Computed values

DFT (PBE) run on ordered Hf0.5Zr0.5S2 (Pmmn) finished: volume = 21 Å³ per atom
DFT (PBEsol) run on KSc3VP4 (P-43m), (001) plane strained biaxially by +1.2% finished: volume = 27 Å³ per atom
PET-OMAD-S (machine-learned potential) run on Pb2CGe (Pmn21) finished: volume = 24 Å³ per atom
Buckingham (force field) run on TiO2(B) finished: volume = 12 Å³ per atom [experimental value: TiO2 (P42/mnm): volume 10.40 Å³/atom (diffraction)]